DFT results

| formula | space group | case | theory | remark | result | experimental value |
|---|---|---|---|---|---|---|
| PtSnSe | P2_13, cubic | (001) face, slab thickness = 12.7 Å | HSE06 | - | calculated minimum vertical band gap 0.954 eV | - |
| Li4C2PN3 | Amm2, orthorhombic | (110) face, slab thickness = 4.0 Å | PBEsol | - | E_vac − E_VBM 4.9 eV | - |
| alpha-titanium | P6_3/mmc, hexagonal | (0001) face, slab thickness = 15.8 Å | LDA | - | surface formation energy 2.2 J/m^2 | Ti (P63/mmc): mean surface energy 1.7 J/m² |
| ordered Sc0.8Al0.2N | I4/mmm, tetragonal | - | SevenNet-0 (machine-learned potential) | without LO-TO splitting | ω_max(Γ) 731 cm^-1 | - |
| PtNi3 | C2/m, monoclinic | (100) face, slab thickness = 4.2 Å | PBEsol | - | DOS near E_F (about ±0.2 eV) 1.949 states/eV per atom; spin polarization P close to the Fermi level -77.15 %; maximum local spin moment 0.774 μB | - |
| ordered Sn0.5Ge0.5O2 | Cmmm, orthorhombic | (010) face, slab thickness = 6.6 Å | PBEsol | - | E_vac − E_CBM 6.4 eV | - |
| RbO | Immm, orthorhombic | (100) face, slab thickness = 10.4 Å | HSE06@PBE | - | calculated band gap 2.4 eV | - |
| Zr5Al2C3 | C2/m, monoclinic | tungsten substitutional on zirconium (site 3 of 3), 1 in every 15 substituted | RPBE | - | DOS near E_F (about ±0.4 eV) 0.337 states/eV per atom | - |
| cuprite-type gold(I) oxide | - | neutral oxygen-site vacancy, periodic cell with 24 atoms | optB88-vdW | - | calculated widest band gap in the vicinity of the Fermi level 0.664 eV; calculated energy gap between occupied and unoccupied states 0.664 eV | - |
| ZrSi2 | Cmcm | neutral Zr vacancy, 30-atom cell, Si-rich | PBE | - | ΔE_f 1.7 eV | - |
| NbSSe | - | P substituting for Se in a sheet, 1 in 12 | PBEsol | doubtful: the average over energy may be far from the value at the Fermi level itself, and can even change the other way | DOS near E_F (about ±0.4 eV) 0.666 states/eV per atom | - |
| Ti6BGaSi | P-6 | - | PBEsol | - | average volume per atom 15 Å³ per atom | - |
| MnP-type nickel germanide | - | (001) face, slab thickness = 5.7 Å | PBE | doubtful: it includes the strain energy of another functional's geometry | surface formation energy 1.4 J/m^2 | - |
| rhombohedral cesium germanium bromide | R3m, rhombohedral | (11-20) face, slab thickness = 12.0 Å | PBE+D3 | - | E_vac − E_VBM 5.7 eV | - |
| LaCI | - | neutral carbon-site vacancy in a sheet, periodic cell with 24 atoms | PBEsol | - | work function 4.6 eV | - |
| ordered Ba0.5Sr0.5RuO3 | Amm2, orthorhombic | nitrogen substitutional on oxygen (site 2 of 4), 1 in every 18 substituted | PBE | - | cell parameter a 7.540 Å; b 3.282 Å; length of lattice vector c 10.48 Å; mean dopant–neighbour distance over the 2 closest atoms 1.780 Å; relative change in volume per atom 0.334 % | - |
| GeSc2Te4 | - | Ga substituting for Ge in a sheet, 1 in 4 | PBEsol | - | work function 5.5 eV | - |
| SrMgSnZrO6 | I-4, tetragonal | - | PBE | - | calculated band gap 3.4 eV | - |
| IrCuAl4 | I422, tetragonal | (100) face, slab thickness = 6.0 Å | PBE | - | work function 4.1 eV | - |
| MoRu3Si4 | P-6m2, hexagonal | - | PBE | doubtful: it includes the strain energy of another functional's geometry | enthalpy of mixing ΔH_mix from the P-6m2 end members RuSi and MoSi -16.55 meV per atom | - |
| alpha-cristobalite silica | - | (100) face, slab thickness = 10.1 Å | r²SCAN | - | calculated band gap 3.1 eV | bulk SiO2 (quartz, P3121): band gap 9.0 eV (approximate) |
| ordered Zn0.75Cd0.25Te0.25Se0.75 | R3m, rhombohedral | - | Stillinger-Weber (force field) | - | K_0 65 GPa | - |
| InGaAlAs3 | P3m1, trigonal | (11-20) face, slab thickness = 4.1 Å | PBEsol | - | surface formation energy 0.5 J/m^2 | - |
| Mg2ZnO3 | P-3m1, trigonal | neutral zinc on the magnesium site, periodic cell with 24 atoms | PBEsol | - | average outward displacement of the defect's nearest neighbors 0.024 Å; largest displacement magnitude among host-lattice atoms 0.028 Å | - |
| silver | - | (0001) surface slab, ~10 Å thick | PBE | - | work function 4.4 eV | - |
| LiFeF4 | Cmmm, orthorhombic | - | PBE | not the ground state; doubtful | effective mass of electrons 5.71 m_e | - |
| ordered Mg0.6Zn0.4O | I4/mmm, tetragonal | bismuth substitutional on magnesium (site 1 of 2), 1 in every 15 substituted | LDA | doubtful: it includes the strain energy of another functional's geometry | substitution energy 8.0 eV | - |
| β-Ti3Au | Pm-3n, cubic | - | MS2 | - | DOS near E_F (about ±0.4 eV) 1.060 states/eV per atom | - |
| ordered Hf0.5Ti0.5O2 | P-42_1m, tetragonal | (001) face, slab thickness = 6.2 Å | PBE | - | calculated minimum vertical band gap 3.320 eV | - |
| In2TeSe | P4/mmm | (110) surface, 15.3 Å film | r²SCAN | - | surface formation energy 0.2 J/m^2 | - |
| thenardite (sodium sulfate) | - | neutral sulfur-site vacancy, 28-atom supercell, referenced to the pure elements | PBE | - | ΔE_f 13.4 eV | - |
| AgP2BiSe6 | R-3, rhombohedral | - | PBE+D3(BJ) | - | average volume per atom 25 Å³ per atom | volume 25.30 Å³/atom (293 K, diffraction) |